Computed values

derived from HSE06, and from the study of doping limits (r²SCAN, against HSE06's band edges) run on LiCuZn₄Al₂O₈ [Pm, no. 6] finished: energy difference between the n-type and p-type doping limits = 0.01 eV
r2SCAN run on SrAlGeH [P3m1], (11-20) surface finished: VBM depth below vacuum = 4.08 eV
HSEsol run on strontium pyroantimonate [Fd-3m, no. 227] finished: formation enthalpy = -2.17 eV per atom
r²SCAN+rVV10 run on rhombohedral KNbO3 [R3m] finished: mean atomic volume = 12.9 Å³/atom; vs observed: KNbO3 (P4mm): volume = 12.98 Å³/atom (diffraction)
r2SCAN run on potassium osmate [I4/mmm, no. 139] finished: mean atomic volume = 14.3 Å³/atom
r²SCAN+rVV10 run on Ga2Te5 [I4/m] finished: formation enthalpy = -0.29 eV per atom
r2SCAN run on Ba₂UO₅ [Pnma, no. 62] finished: mean atomic volume = 17.6 Å³/atom
r²SCAN+U run on MoO3 [Pc] finished: magnetic moment per atom = 0.00 μB per atom
HSE06+D3 run on Cd₃(OH)BrCl₄ [R-3m, no. 166] finished: mean atomic volume = 21.3 Å³/atom
HSE06 run on bismuth tantalate [C2/c, no. 15] finished: mean atomic volume = 13.9 Å³/atom; vs observed: BiTaO4 (Pnna): volume = 13.72 Å³/atom (diffraction)
r²SCAN+rVV10 run on chalcopyrite silver indium telluride finished: weighted surface energy of the Wulff shape = 0.41 J m⁻², percentage of total facet area from the dominant form in the equilibrium morphology = 41 %, Wulff shape flatness = 1, Wulff shape elongation = 1.18, equilibrium morphology sphericity = 0.93, formation energy at a particle size of 5 nm = -0.215 eV per atom
r²SCANh run on Zn₇Be₂₄SnTe₃₂ [P-43m, no. 215] finished: calculated band gap in the presence of spin-orbit coupling = 1.40 eV, ρ = 5.18 g/cm³, ΔE vs. competing phases = 54 meV per atom